Computed values

When orthorhombic LuNiC2 (space group #38) is calculated with HSEsol, the a is 3.430 Å, the lattice constant b is 4.421 Å and the lattice parameter c is 5.896 Å. As measured, it has a = 3.45, b = 4.479, c = 5.986 Å (295 K, powder X-ray diffraction, on the paper's own axes).
When orthorhombic LuFeO3 (space group #62) is calculated with AM05 (remark: in its own antiferromagnetic order), the net spin moment is 0.00 Bohr magnetons per atom. Experiment gives it a saturation moment per atom of 0.0108 μB (orthoferrite, in a saturating field, weak ferromagnetic moment of canted antiferromagnet).